First-principles data

With r2SCAN+D3(BJ), we obtain for monoclinic Mg$_5$ZnSe$_6$ (Cm) an average electron effective mass of 0.21 m0. Calculations on L12 CoPt$_3$ ([110]–[001] shear strain: +3.6%) with HSE12s yield a magnetic moment per atom of 0.89 Bohr magnetons per atom. When unstrained Co0.25Pt0.75 (Pm-3m) is measured, the saturation moment per atom is 0.7 μB. Calculations on YIrAl (P-62m) with PET-OMAD-S (machine-learned potential) yield an E$_f$ of -0.90 eV/atom. With r2SCAN meta-GGA, we obtain for SrAgIn2Sn (I4mm) a density of states N(E) averaged over approximately E$_F$ ± 0.2 eV of 0.209 states/eV per atom, an unscreened plasma energy averaged over polarisation directions of 4.076 eV, an unscreened plasma energy in the basal plane of 4.776 eV, an unscreened plasma frequency along c of 2.056 eV, a direction-averaged ρλ of 29.23 10⁻¹⁶ Ω m² and a ρ$_{0λ}$ within the basal plane of 21.56 10⁻¹⁶ Ω m². With DFT (PBEsol), we obtain for rhombohedral CdZn$_3$Se$_2$Te$_2$ (R3m) (uniaxially strained by +0.75% along [11$\bar{2}$0]) an energy difference ΔE with respect to the unstrained lattice of 0.248 meV atom⁻¹ and a uniaxial tensile stress (negative in compression) of 0.414 GPa. Calculations on LiSbTe2 (R-3m) with PBEsol+D3 yield a computed minimum vertical band gap of 0.745 eV. With DFT (PBEsol), we obtain for Y2SSeH2 (P-3m1) a computed minimum vertical band gap of 1.788 eV. Calculations on hexagonal ScHfSnN (P$\bar{6}$m2) with HSE06 hybrid DFT yield a computed band gap of 0.00 eV. Calculations on Ga5P2Sb3 (Imm2) with PBEsol+D3(BJ) (remark: doubtful: it includes the strain energy of another functional's geometry) yield an E$_f$ of -0.14 eV/atom. With HSE12s, we obtain for trigonal CuAl$_5$ (P$\bar{3}$m1) a computed band gap of 0.00 eV. Calculations on Ag5Si (P-62m) with HISS+SOC yield a computed band gap of 0.00 eV. Calculations on trigonal AgRhS$_2$ (P$\bar{3}$m1) with vdW-DF-cx yield a V/N of 17.0 Å³ per atom. With DFT (PBEsol), we obtain for tetragonal EuCuSF (P4/nmm) a V/N of 15.6 Å³ per atom. Measurements on EuCuSF (P4/nmm) find a volume of 16.85 Å³/atom (diffraction). With r2SCAN meta-GGA, we obtain for gold (uniaxially strained by -1.5% along [001]) (remark: doubtful: the k-mesh, or the interpolation on it, may be too coarse) a 300 K lattice-scattering resistivity in the basal plane of 2.896 μΩ·cm, a ρ$_c$ (phonon-limited, 300 K) of 2.865 μΩ·cm, an EPC constant λ of 0.211 and an electronic mean free path at T = 300 K of 30.62 nm. As measured, unstrained Au (Fm-3m) has a resistivity of 2.3 μΩ cm (298 K), a resistivity of 2.35 μΩ cm (DC) and an electron–phonon coupling constant of 0.13 (femtosecond pump-probe reflectivity). With SCAN, we obtain for monoclinic MgAgInTe$_3$ (Cm) a computed minimum vertical band gap of 0.638 eV. With r2SCAN meta-GGA, we obtain for tetragonal HgSnZn$_2$Te$_4$ (I$\bar{4}$) a lowest ω$_{opt}$(Γ) (< 0 if imaginary) of 20.28 1/cm. Calculations on RaAlInTe4 (I222) with PET-MAD-S 1.6 (machine-learned potential) yield a lowest ω$_{opt}$(Γ) (< 0 if imaginary) of 20.07 1/cm. Calculations on hexagonal PdCu$_5$ (P$\bar{6}$2m) with r2SCAN meta-GGA yield a crystal density of 9.692 g cm⁻³, a mean NN distance of 2.557 Å, an a of 4.466 Å, a lattice parameter c of 4.207 Å and a mean bond length between the Cu site and its 12 nearest neighbours of 2.576 Å. With r2SCAN+rVV10, we obtain for RuSF (P3m1) a crystal density of 5.546 g cm⁻³, a mean NN distance of 2.233 Å, an a of 3.391 Å, a lattice parameter c of 4.573 Å and a mean bond length between the Ru site and its 6 nearest neighbours of 2.247 Å. With DFT (PBEsol), we obtain for Zr8MgAl (P4/m) (remark: without LO-TO splitting) a highest Γ-point phonon frequency of 276 1/cm. With DFT (PBEsol), we obtain for monoclinic MgZn$_5$CdO$_7$ (Cm) (remark: without LO-TO splitting) a highest Γ-point phonon frequency of 577 1/cm. Calculations on SC16 gallium arsenide (Pa$\bar{3}$) ((111) plane strained biaxially by +1.5%) with GFN1-xTB (tight binding) yield a V/N of 22.5 Å³ per atom. In experiments on unstrained GaAs (F-43m), the volume is 22.59 Å³/atom (diffraction). Calculations on rhombohedral Ag$_2$HfI$_6$ (R$\bar{3}$) with PET-OMat-S+D3(BJ) (machine-learned potential) (remark: without LO-TO splitting) yield a highest Γ-point phonon frequency of 142 1/cm. Calculations on WNi3 (I4/mmm) with SevenNet-l3i5 (machine-learned potential) yield a lowest ω$_{opt}$(Γ) (< 0 if imaginary) of 124.1 1/cm.